1. Sn2Ag3Cu3 (space group Pmm2, No. 25), (001) biaxial strain, ε = +2%: PBEsol cell volume per atom 16.4 Å³/atom
2. Pb2Pd (space group I4/mcm, No. 140), -1.5% [001] uniaxial strain: r²SCAN mean density of states in a window of roughly ±0.2 eV centred on EF 0.483 states/eV per atom
3. PdNa2C2 (space group P-3m1, No. 164), (0001) biaxial strain, ε = -1.2%: PBEsol cell parameter a 4.405 Å, cell length c 5.217 Å, theoretical density 3.341 g/cm³, mean distance to the closest neighbouring atom 1.940 Å, shortest bond length from C to its first coordination sphere 1.269 Å, longest C–X distance (X = first-shell neighbor) 1.269 Å [measured: unstrained PdNa2C2 (P-3m1): a = 4.464 Å (powder diffraction)]
4. α-gallium sesquioxide (space group R-3c, No. 167), +2.4% [11-20] uniaxial strain: PBEsol energy difference ΔE with respect to the unstrained lattice 4.451 meV per atom, uniaxial stress σ (positive in tension) 6.669 GPa